Calculated properties

Sn2CGe (#160)
functional: r2SCAN meta-GGA
electronic density of states near the Fermi level (within about 0.2 eV): 0.163 states/eV per atom
Fermi-surface average of vF: 4.483 10⁵ m/s

LaSbN2Br2 (Pmm2)
functional: DFT (PBEsol)
remark: doubtful: it includes the strain energy of another functional's geometry
enthalpy of formation: -0.57 eV per atom

Ga4Al4N7P (#8)
functional: MACE-MPA-0+D3(BJ) (machine-learned potential)
enthalpy of formation: -0.90 eV per atom

Sr2ZrRuO6 (#87), ε_[001] = +2.4%, uniaxial
functional: DFT (PBEsol)
electronic density of states near the Fermi level (within about 0.2 eV): 0.267 states/eV per atom
spin polarization P close to the Fermi level: -95.30 %
highest spin magnetic moment among all atomic sites: 1.058 μ_B
ΔE vs. the undeformed cell: 6.702 meV atom⁻¹
applied uniaxial stress (σ > 0 for tension): 6.712 GPa

rocksalt vanadium monohydride (#225)
functional: DFT (PBE)
theoretical density: 5.622 g/cm^3
mean NN distance: 1.972 Å
a: 3.945 Å
average H-site bond length (6 nearest neighbors): 1.972 Å
measured: VH (phase not stated): density = 5.4 g/cm³

CaF2-type cobalt disilicide
functional: PET-MAD-S 1.6 (machine-learned potential)
frequency of the lowest Γ-point optical mode (negative values denote imaginary frequencies): 302.3 cm^-1

Ir3Cd3AlAs (#25)
functional: r2SCAN+rVV10
electronic density of states near the Fermi level (within about 0.2 eV): 0.485 states/eV per atom

SnSeO5 (#62)
functional: r2SCAN meta-GGA
remark: doubtful: it includes the strain energy of another functional's geometry
enthalpy of formation: -0.93 eV per atom

ordered Hf0.5Ti0.5N (#187), biaxially strained by -2% in the (10-10) plane
functional: DFT (PBE)
magnetic moment: 0.14 Bohr magnetons per atom

In2GaAlN4 (#4)
functional: HSE06 hybrid DFT
calculated direct gap Eg,dir: 1.914 eV

LaRhSi3 (I4mm)
functional: r2SCAN meta-GGA
enthalpy of formation: -0.87 eV per atom

ordered ZnSe0.5Te0.5 (#160)
functional: r2SCAN+SOC
calculated direct gap Eg,dir: 0.778 eV
measured: ZnSe0.5Te0.5 (alloy, F-43m): band gap = 2.3 eV

SrScCu10 (#191)
functional: DFT (PBE)
a: 5.076 Å
unit-cell parameter c: 8.184 Å
theoretical density: 6.985 g/cm^3
mean NN distance: 2.569 Å
distance from copper to the closest atom in its first coordination shell: 2.484 Å
longest Cu bond length in the first coordination shell: 2.550 Å

PtNiSi (#156)
functional: vdW-DF2
electronic density of states near the Fermi level (within about 0.2 eV): 0.387 states/eV per atom

MoSeTe, sheet
functional: DFT (PBE)
remark: without LO-TO splitting
highest-frequency Γ mode without LO–TO splitting: 315 cm^-1

MnZn (Pm-3m)
functional: DFT-LDA
atomic volume: 12.2 Å³/atom
measured: volume = 14.47 Å³/atom (diffraction)

Hf3Si3N8 (#6)
functional: PET-OMat-S (machine-learned potential)
atomic volume: 13.5 Å³/atom

Li2CuBr3 (#164)
functional: DFT (PBEsol)
bulk modulus B: 38 GPa

Na2HCl (#166)
functional: PBEsol+D3(BJ)
reciprocal of the direction-averaged inverse hole effective mass: 1.924 m_0
VRH shear modulus G: 16.63 GPa
VRH Young's modulus: 41.26 GPa
second-order elastic constant C11: 44.82 GPa
second-order elastic constant C12: 17.43 GPa

ordered Ga0.5Al0.5N (#123)
functional: PET-OMAD-S (machine-learned potential)
atomic volume: 8.9 Å³/atom

Hg2Mg2S3Se (P3m1)
functional: DFT (PBE)
bulk modulus B: 50 GPa

BaSrNBr (#160), ε_[0001] = +2.4%, uniaxial
functional: DFT (PBEsol)
calculated direct gap Eg,dir: 1.587 eV

Mo2S2TeSe (#156), +1% uniaxial deformation along [11-20], cell otherwise fixed
functional: DFT-LDA
calculated Eg: 0.19 eV

alpha-quartz SiO2 (P3221), +2% uniaxial strain along [0001], other dimensions held
functional: DFT (PBEsol)
mean NN distance: 1.622 Å
distance from oxygen to the closest atom in its first coordination shell: 1.622 Å
longest O bond length in the first coordination shell: 1.625 Å

alpha-bismuth, ε_[1-100] = -1.5%, uniaxial
functional: AM05
remark: doubtful
electronic density of states near the Fermi level (within about 0.2 eV): 0.080 states/eV per atom

TiSi2C3 (#156), pressurized to 15 GPa
functional: DFT (PBEsol)
a: 2.735 Å
unit-cell parameter c: 9.191 Å
theoretical density: 3.907 g/cm^3
mean NN distance: 1.807 Å
distance from carbon to the closest atom in its first coordination shell: 1.526 Å
longest C bond length in the first coordination shell: 1.647 Å

TbFeAl (#38)
functional: DFT (PBE)
atomic volume: 18.2 Å³/atom

BiSbSeTe2, nanosheet, in-plane uniaxial ε = +1.5%, ⊥ shortest lattice translation
functional: r2SCAN meta-GGA
valence band maximum below the vacuum level: 5.37 eV

silicon
functional: SCC-DFTB (tight binding)
VRH shear modulus G: 61.96 GPa
VRH Young's modulus: 153.4 GPa
second-order elastic constant C11: 158.4 GPa
second-order elastic constant C12: 67.38 GPa
second-order elastic constant C44: 76.15 GPa
measured: shear modulus = 66.5 GPa, Young's modulus = 160 GPa (diamond), C11 = 165.6 GPa (cubic, single crystal), C12 = 64 GPa (cubic, single crystal, 298 K), C44 = 79.57 GPa (single crystal, 298 K)

Bi2FeAlO6 (R3)
functional: r2SCAN meta-GGA
remark: not the ground state
a: 5.483 Å
unit-cell parameter c: 13.64 Å
theoretical density: 8.373 g/cm^3
mean NN distance: 1.989 Å

Lu2CH2 (#119)
functional: rev-vdW-DF2
reciprocal of the direction-averaged inverse hole effective mass: 0.518 m_0

TaNbCo6 (P4/mmm)
functional: DFT (PBE)
a: 3.632 Å
unit-cell parameter c: 7.261 Å
theoretical density: 10.88 g/cm^3
mean NN distance: 2.567 Å
distance from cobalt to the closest atom in its first coordination shell: 2.566 Å
longest Co bond length in the first coordination shell: 2.569 Å